[r2SCAN+rVV10] BiCd2Cs2Sb (Pmm2, #25): cell volume per atom = 40.9 A^3/atom
[r2SCAN meta-GGA] O10P4 (R3c, #161): cell volume per atom = 17.3 A^3/atom; vs measured: volume = 14.48 Å³/atom (diffraction)